Computed values

Crystal, Symmetry, Case, Theory, Remark, Result, measured
CuNi3, "I4/mmm, No. 139", at 6 GPa, DFT-PBEsol, -, lattice constant a 3.460 Å; lattice constant c 6.889 Å; density 9.650 g/cm³; mean distance to the nearest neighbour 2.441 Å, -
ordered W0.5Mo0.5S2, "P-6m2, No. 187", -, HSE06@PBE, -, computed smallest direct gap 2.090 eV, "W0.5Mo0.5S2 (alloy, P63/mmc): smallest direct gap = 1.85 eV (photoluminescence)"
Mn2P2S3Se3, R3, -, vdW-DF-cx, -, computed smallest direct gap 1.063 eV, -
TaSbO5, "Pm, No. 6", -, PET-MAD-S 1.6+D3(BJ) (machine-learned potential), -, lowest optical phonon at the zone centre (negative if imaginary) 60.67 cm⁻¹, -
ordered InSe0.625S0.375, "Cm, No. 8", -, r2SCAN+D3(BJ), -, lattice constant a 34.23 Å; lattice constant b 3.965 Å; lattice constant c 6.863 Å; density 5.127 g/cm³; mean distance to the nearest neighbour 2.577 Å; β of the conventional cell 101.3 °, -
Co2Cu2AlGaAs2, "Pm, No. 6", -1.2% biaxial strain in the (100) plane, optB88-vdW, -, density of states within about 0.2 eV of the Fermi level 0.411 states/eV per atom, -
Ba3Sn2TiO9, "P4/mmm, No. 123", +1.6% biaxial strain in the (100) plane, BLYP, -, hole mass (harmonic mean over directions) 1.488 m_e, -
ordered CdSe0.8Te0.2, "Imm2, No. 44", -, PBEsol+D3(BJ), doubtful: it includes the strain energy of another functional's geometry, formation energy -0.4 eV/atom, -
InGa3Se3S, "P3m1, No. 156", -, PET-OMat-S+D3(BJ) (machine-learned potential), -, shear modulus (Hill average) 19.34 GPa; Young's modulus (Hill average) 48.47 GPa; elastic constant C11 87.62 GPa; elastic constant C12 27.57 GPa; elastic constant C13 11.05 GPa; elastic constant C33 43.45 GPa, -
SnSiO4, F-43m, -, DFT-PBEsol, -, computed smallest direct gap 2.953 eV, -
YIn2N3, "Immm, No. 71", -, DFT-PBEsol, without LO-TO splitting, highest zone-center phonon frequency 516 cm-1, -
ordered Hf0.8Zr0.2N, "R-3m, No. 166", -, DFT-PBEsol, -, formation energy -2.0 eV/atom, -
IrCuAl3, P3m1, -, PET-OMat-S (machine-learned potential), -, volume 16 Å³/atom, -
Fe4CuNi2, "R-3m, No. 166", -, AM05, -, density of states within about 0.2 eV of the Fermi level 1.167 states/eV per atom; spin polarisation near the Fermi level -70.85 %; largest spin moment on one atom 2.713 μB, -
TaSi7C4Ge4, P3m1, -, rev-vdW-DF2, -, density of states within about 0.4 eV of the Fermi level 0.282 states/eV per atom, -
Ni2Cu5, "R-3m, No. 166", +2.4% biaxial strain in the (0001) plane, DFT (LDA), -, computed band gap 0.0 eV, -